DFT results

According to PET-MAD-S 1.6 (machine-learned potential), a Li substitutional on Mg (Li_Mg) in B2 MgSc in Pm-3m (1 in 16) has a ΔE_sub of 0.46 eV. According to DFT-r2SCAN, the (110) surface of ScInN2 in P4/mmm (9.1 Å film) has a conduction band minimum below the vacuum level of 3.54 eV. According to WC, a neutral Si-on-Ge antisite in Si5Ge3 in P-43m (32-atom cell) has a computed max. energy gap near E_F of 0.346 eV and a computed E_LUMO − E_HOMO of 0.346 eV. According to DFT (LDA), a film with its surfaces parallel to the (001) planes of Co (about 10 Å thick) has an E_vac − E_F of 4.51 eV. According to DFT-PBEsol, a film with its surfaces parallel to the (110) planes of MnGa (about 9 Å thick ({100} on the underlying cubic axes), with Sn for the outermost Ga) has an average DOS within approximately ±0.2 eV of the Fermi level of 0.545 states/eV per atom, a spin polarization P close to the Fermi level of -21.62 % and a maximum spin magnetic moment on a single atom of 2.514 μB. According to DFT-PBEsol, a BC8 Sn(110) slab (11.2 Å film, hydrogen-capped) has an average DOS within approximately ±0.2 eV of the Fermi level of 0.069 states/eV per atom. According to PW91, a 2H-Si(10-10) slab (9.9 Å film, hydrogen-capped) has a conduction band minimum below the vacuum level of 3.82 eV. According to HSE06@PBE, LuAlTa2O8 in Immm has a computed electronic band gap of 4.48 eV. At the optB88-vdW level, a freestanding sheet of 3R-NbS2 in R3m (5 layers) shows a computed electronic band gap of 0.00 eV. In the lab, bulk NbS2 (P63/mmc) shows a band gap of 0 eV (a metal, no gap). According to DFT-PBEsol, a freestanding sheet of As2Se3 has a conduction band minimum below the vacuum level of 3.43 eV. According to DFT-PBE, BaPSe3 in P21/c has a cell volume per atom of 30.2 A^3/atom. Experiment gives it a volume of 28.68 Å³/atom (diffraction). At the revPBE level, an orthorhombic IrSi(001) slab (6.3 Å film) shows an average DOS within approximately ±0.2 eV of the Fermi level of 0.394 states/eV per atom. According to PBEsol+D3, SnSiS2Se2 in P1 (remark: doubtful) has a m_h* (harmonic average over directions) of 0.674 m0. At the DFT-PBE level, orthorhombic K2AgP in Cmcm shows a cell volume per atom of 29.1 A^3/atom. Experiment gives it a volume of 28.14 Å³/atom (diffraction). At the DFT-r2SCAN level, a tetragonal HfTa2C3(001) slab in I4/mmm (13.5 Å film) shows an average DOS within approximately ±0.2 eV of the Fermi level of 0.311 states/eV per atom. According to DFT-PBE, a neutral vacant O site (Va_O) (site 1 of 5) in monoclinic TaNbO5 in Pm (28-atom cell) has an average outward breathing displacement of the defect's nearest neighbours of 0.098 Å and a maximum host-atom displacement of 0.240 Å. According to DFT-PBE, a trigonal GaAl3As4(11-20) slab in P-3m1 (7.5 Å film) has an E_vac − E_F of 5.24 eV. According to MACE-MPA-0 (machine-learned potential), monoclinic Ge2Sb2Se3S2 in Cm (remark: doubtful: the cell and its end members may not have kept one structure) has an energy relative to the composition-weighted average of Ge2Sb2Se5 and Ge2Sb2S5 in their Cm forms of 7.487 meV per atom. According to DFT-PBE, a tetragonal Mg2SO(110) slab in P4/mmm (4.9 Å film) has a conduction band minimum below the vacuum level of 2.71 eV. At the DFT (LDA) level, a freestanding sheet of rhombohedral GeCrTe3 in R-3 (1 layer) shows a maximum spin magnetic moment on a single atom of 3.423 μB. According to PET-OMAD-S (machine-learned potential), rhombohedral InPbTe2 in R-3m has a lowest zone-center optical phonon frequency (negative if imaginary) of 63.50 cm^-1. At the r2SCAN+SOC level, a F substitutional on C (F_C) in monoclinic TaNbC in C2/m (under +1.5% of biaxial strain in the (11-20) plane, 1 in 8) (remark: doubtful: it includes the strain energy of another functional's geometry) shows a ΔE_sub of 0.89 eV. At the r2SCAN+D3(BJ) level, a freestanding sheet of monoclinic In4Te2SeS in Cm (1 layer) shows an energy of cleavage of 0.25 J/m^2. According to DFT-PBE, a tetragonal InAlN2(110) slab in I-42d (6.6 Å film) (remark: doubtful: it includes the strain energy of another functional's geometry) has a γ_surf of 1.81 J/m^2.